formula, space group, system, experiment, functional, remark, result
Mg2NbGa2B4 (magnesium niobium gallium boride), P-3m1, -, -, r²SCAN, -, crystallographic density Dx 4.88 g cm⁻³; signed distance to the hull of all other phases (positive above) 72 meV atom⁻¹; cohesive energy (E_coh) 4.80 eV/atom; DOS(EF) 0.29 per eV per atom
intermetallic SrAuSn3(110) slab, I4mm, -, -, GGA-PBE, -, work function φ 3.64 eV
CaYSi2, Pmn21, -, -, r²SCAN, -, ΔHf -0.72 eV/atom
NiAs-type TiSe, -, -, "TiSe (phase not stated): formation enthalpy = -222 kJ/mol, or -1.15 eV/atom (298.15 K, provisional value, uncertainty 42 kJ/mol, phase homogeneity range uncertain, calorimetry)", GGA-PBE, -, ΔHf -1.09 eV/atom
"ZrO2: monoclinic ZrO2 with 2 Al and 1 Cl added, and 2 Zr removed, in charge state −1, structure f5b8b3", -, -, -, our DFT code (PBEsol), -, energy relative to the initial configuration -0.47 eV
CsPdSi (cesium palladium silicide), C2/m, (001) surface plane, -, r²SCAN+rVV10, -, specific surface energy 0.10 J m-2
"Si: silicon with 1 C, 1 O and 2 Si added, structure 3635af", -, -, -, our DFT code (PBEsol), -, energy relative to the initial configuration 1.38 eV
Li2ZnH4 (lithium zinc hydride), Fd-3m, -, -, r²SCAN, -, crystallographic density Dx 2.30 g cm⁻³; signed distance to the hull of all other phases (positive above) 26 meV atom⁻¹; cohesive energy (E_coh) 2.25 eV/atom
intermetallic Tm5Pd2Tl, I4/mcm, species: H2, -, r²SCAN, -, energy released on H2 uptake 2.28 eV per molecule; gravimetric H2 uptake in the first step 0.21 %
CrTiO5 (chromium titanium oxide), P4/n, -, -, HSE, -, theoretical energy gap 2.50 eV
CsSn2Br4Cl, I4/mcm, -, -, r²SCAN+rVV10, -, net magnetization 0.00 μB per atom
isolated Sn center in HfO2:Sn for Δμ(O) = −3 eV, -, -, -, HSE, Fermi level 2 eV below the conduction edge, defect formation energy 0.601 eV
Sr2BiInO6 (strontium bismuth indium oxide), R-3, -, -, HSE, -, theoretical minimum direct band gap 2.06 eV
Rb3TlAs2 (rubidium thallium arsenide), Ibam, (100) surface plane, -, r²SCAN+rVV10, -, IP 2.39 eV
"silicon–germanium with 10% germanium content, grown at 900 °C and doped with aluminum to 10^19.9 atoms/cm³", -, -, -, VASP (PBEsol), -, log10 of the p-type carrier density in 1/cm³ 19.90; acceptor transition level relative to the VBM 0.0286 eV; chemical-potential supersaturation 0.181 eV
ilmenite NaBiO3, -, -, density = 6.5 g/cm³ (given as relative density), r²SCAN+rVV10, -, crystallographic density Dx 6.61 g cm⁻³; cohesive energy (E_coh) 3.77 eV/atom
CaAlSiN3, Cc, -, -, "an estimate of Ce³⁺'s light (PBEsol ΔSCF and a learned potential's force constants, scaled to measurement)", -, estimated photon energy of 5d → 4f emission from trivalent cerium 2.34 eV
Nd4Ti3O12 (neodymium titanium oxide), R-3, -, -, r²SCAN, -, ΔHf -3.59 eV/atom
BaAuP (barium gold phosphide), P63/mmc, -, -, r²SCAN+rVV10, -, ΔHf -1.04 eV/atom